Calculated properties

[DFT-PBEsol] zirconium tungsten nitride (ZrWN) (P3m1, #156): lowest zone-center optical phonon frequency (negative if imaginary) = 136.7 1/cm
[DFT-PBEsol] low quartz (silica), biaxially strained by -1% in the (0001) plane: mean atomic volume = 12.7 Å3/atom [measured: unstrained SiO2 (P3221): volume = 12.56 Å³/atom (diffraction)]
[DFT-r2SCAN] B2 YZn (Pm-3m): mean atomic volume = 22.7 Å3/atom [measured: volume = 22.90 Å³/atom (diffraction)]
[MACE-MPA-0 (machine-learned potential)] Ti-Al-Cu compound TiAlCu2 (P4mm, #99): elastic stiffness c44 = 96.68 GPa, Voigt-Reuss-Hill Poisson ratio ν_VRH = 0.322, isotropic aggregate V_P = 5.704 km s⁻¹, transverse elastic wave velocity in the polycrystal = 2.925 km s⁻¹, Debye temperature from elastic wave velocities = 405.2 K
[DFT-r2SCAN] Ti (Fm-3m), at 12 GPa: e-ph coupling constant = 1.168, electron mean free path at 300 K = 1.761 nm [measured: Ti (P63/mmc) at ambient pressure: electron–phonon coupling constant = 0.38 (by McMillan's formula, from Tc and Debye temperature, mu* = 0.13)]
[DFT-r2SCAN] AlB2-type VB2 (P6/mmm): mean atomic volume = 7.8 Å3/atom [measured: volume = 7.93 Å³/atom (295 K, diffraction)]
[DFT-r2SCAN] Ir-Cu compound IrCu (P-6m2, #187): direction-averaged ρλ = 6.486 10⁻¹⁶ Ω m², ρ_0λ within the basal plane = 5.869 10⁻¹⁶ Ω m², ρ_0λ along c = 8.213 10⁻¹⁶ Ω m², Voigt-Reuss-Hill Poisson ratio ν_VRH = 0.341, isotropic aggregate V_P = 4.857 km s⁻¹, transverse elastic wave velocity in the polycrystal = 2.385 km s⁻¹
[DFT-PBEsol] cadmium lead sulfide (Cd2PbS3) (I-4m2, #119): density ρ = 5.255 g/cm^3, average nearest-neighbor distance = 2.584 Å, lattice parameter a = 4.241 Å, lattice parameter c = 18.55 Å, Pb-site bond length averaged over the 4 nearest neighbours = 2.812 Å
[DFT-PBEsol] rock-salt potassium bromide (Fm-3m, #225) (remark: without LO-TO splitting): highest phonon wavenumber at q = 0 (without LO–TO splitting) = 115 1/cm [measured: KBr (Fm-3m): highest zone-centre phonon = 115 cm⁻¹ (film, far-infrared transmission)]
[DFT-r2SCAN] hexagonal WC (P-6m2): resistivity ρ at 300 K = 12.8 μΩ·cm [measured: resistivity = 19.2 μΩ cm (printed as conductivity)]
[DFT (LDA)] Ti2Cd (I4/mmm): formation energy = -0.12 eV/atom
[DFT-PBE] hydrophilite (calcium chloride): computed VBM–CBM gap = 5.40 eV [measured: band gap = 10.5 eV (single crystal, XPS and quantum yield)]
[DFT (LDA)] fluorite CdF2 (Fm-3m): computed VBM–CBM gap = 3.01 eV [measured: band gap = 8.0 eV (cubic fluorite)]
[Stillinger-Weber (force field)] zinc-blende cadmium telluride (F-43m, #216), biaxially strained by +1% in the (001) plane: lowest zone-center optical phonon frequency (negative if imaginary) = 167.8 1/cm
[DFT-PBEsol] Ni3Sn (P63/mmc): mean atomic volume = 12.4 Å3/atom [measured: volume = 12.89 Å³/atom (diffraction)]
[DFT-PBEsol] titanium aluminide (P-3m1, #164), (4+4) SL: computed VBM–CBM gap = 0.00 eV [measured: TiAl (P4/mmm): band gap = 0 eV (metallic, no gap)]
[DFT-PBEsol] Cd4TeS3 (P-43m, #215): transverse elastic wave velocity in the polycrystal = 1.771 km s⁻¹, Debye temperature from elastic wave velocities = 198.2 K
[DFT-PBEsol] rock-salt rubidium chloride, under 1 GPa: G_H = 9.08 GPa, Young's modulus (Voigt–Reuss–Hill average) = 23.90 GPa, elastic stiffness c11 = 51.56 GPa, elastic stiffness c12 = 6.61 GPa, elastic stiffness c44 = 4.43 GPa [measured: RbCl (Fm-3m) at ambient pressure: C11 = 37.2 GPa (single crystal, ultrasonic), C44 = 4.84 GPa (210 K); RbCl (cubic, Fm-3m) at ambient pressure: shear modulus = 7.5 GPa (293 K, polycrystalline average calculated from single-crystal elastic data), Young's modulus = 21 GPa (polycrystal, 293 K); RbCl (rock salt, Fm-3m) at ambient pressure: C12 = 6.2 GPa (single crystal)]
[DFT-PBE] YP (Fm-3m) (remark: without LO-TO splitting): highest phonon wavenumber at q = 0 (without LO–TO splitting) = 239 1/cm
[DFT-PBEsol] sphalerite zinc selenide, +2% (111) biaxial strain, out-of-plane dimension fixed: total energy per atom referenced to zero strain = 7.461 meV per atom, mean in-plane stress (negative in compression) = 2.891 GPa
[DFT-r2SCAN] zinc-blende beryllium sulfide (F-43m, #216), +1.6% [111] uniaxial strain: electron effective mass = 0.37 m0
[RPBE] wurtzite zinc oxide: computed smallest valence-to-conduction band gap at the same k-point = 0.763 eV [measured: band gap = 3.2 eV (300 K)]
[vdW-DF-C09] B2NP (I-42d, #122), biaxially strained by +0.5% in the (110) plane: m_h* (harmonic average over directions) = 0.719 m0
[PET-MAD-S 1.6 (machine-learned potential)] 3C-SiC (F-43m), -1% uniaxial strain along [110]: average lattice thermal conductivity at 300 K = 486.6 W m-1 K-1, average κ_L at 300 K (isotopically pure) = 557.0 W m-1 K-1 [measured: unstrained SiC (3C, F-43m): thermal conductivity = 5 W/(cm K) (298 K)]